We ran r²SCAN+SOC on fluorite-type PtAl₂ (space group Fm3̄m, no. 225) and found that its volume per atom is 17.1 Å3/atom. Experiment gives PtAl2 (Fm-3m) a volume of 17.20 Å³/atom (diffraction).